{"compound": "Ba3Sb2P", "space_group": "P-62m", "system": "Sn substituting for Sb, 25% Sn", "method": "PBEsol+D3", "remark": "doubtful: the moment doesn't fit the electron count, so bands are partly filled on this k-mesh", "net spin moment of the cell [μB]": 0.849, "largest spin moment on one atom [μB]": 0.114}
{"compound": "Cd₂OS(110) slab", "space_group": "I4̄2d", "system": "3.9 Å thick", "method": "LDA", "surface energy [J/m²]": 0.61}
{"compound": "Ta₂SnO₆", "space_group": "C2/m", "method": "mBEEF", "remark": "doubtful: it includes the strain energy of another functional's geometry", "formation energy [eV per atom]": -2.62}
{"compound": "Cu₇GaAl₄", "space_group": "P1̄", "system": "neutral gallium on the aluminum site (Ga_Al) (next to 4 Al and 8 Cu), 24-atom cell, μ_i = μ_i(pure element)", "method": "r2SCAN", "formation energy [eV]": 0.32}
{"compound": "Hf₄TiC₂N₃", "space_group": "Immm", "method": "LDA", "remark": "doubtful: it includes the strain energy of another functional's geometry", "formation energy [eV per atom]": -1.87}
{"compound": "HfZr2S3Se3", "system": "neutral S vacancy (next to 1 Hf and 2 Zr) in a sheet, 27-atom cell, from the pure elements", "method": "PBEsol", "remark": "doubtful", "formation energy [eV]": 3.15}
{"compound": "ordered Cs₀.₅K₀.₅S", "space_group": "Imm2", "method": "PBEsol+D3(BJ)", "volume [Å³ per atom]": 34.4}
{"compound": "La6In2Al", "space_group": "P31m", "system": "neutral Al-on-In antisite, 27-atom cell", "method": "PBEsol", "density of states within about 0.4 eV of the Fermi level [states/eV per atom]": 1.292}
{"compound": "Pt₆CuAgZn", "space_group": "Fmm2", "method": "r2SCAN+SOC", "remark": "doubtful: it includes the strain energy of another functional's geometry", "formation energy [eV per atom]": -0.14}
{"compound": "MgB₄ (magnesium tetraboride)", "space_group": "Pnma", "method": "MACE-MPA-0 (machine-learned potential)", "formation energy [eV per atom]": -0.07, "expt.": "formation enthalpy = -73.67 kJ/mol, or -0.1527 eV/atom (calorimetry)"}
{"compound": "wurtzite ZnS", "space_group": "P63mc", "system": "Ti substituting for Zn, 1 in 18", "method": "HSE06", "lattice constant a [Å]": 3.850, "lattice constant c [Å]": 6.296, "mean distance from the doped site to its 4 nearest neighbours [Å]": 2.460, "change in volume per atom [%]": 1.101}
{"compound": "MoPt(101) slab", "space_group": "P4/mmm", "system": "9.0 Å thick", "method": "PBEsol", "work function [eV]": 5.12}
{"compound": "BeHg2Te3", "space_group": "Cm", "system": "Ag substituting for Hg, 1 in 12", "method": "r2SCAN", "lattice constant a [Å]": 7.633, "lattice constant b [Å]": 13.13, "lattice constant c [Å]": 7.219, "mean distance from the doped site to its 4 nearest neighbours [Å]": 2.773, "change in volume per atom [%]": -0.809}
{"compound": "ordered Cd₀.₆Zn₀.₄S(100) slab", "space_group": "Imm2", "system": "5.9 Å thick", "method": "HSE12s", "electron affinity [eV]": 3.60}
{"compound": "RuB₂ (ruthenium diboride)", "space_group": "Pmmn", "system": "platinum on the ruthenium site (Pt_Ru), on 1 of 8 sublattice sites", "method": "AM05", "remark": "doubtful: it includes the strain energy of another functional's geometry", "substitution energy [eV]": 1.87}
{"compound": "Ag₄InBi", "space_group": "F4̄3m", "system": "lead on the indium site (Pb_In), on 1 of 4 sublattice sites", "method": "r2SCAN", "remark": "doubtful", "substitution energy [eV]": -0.18}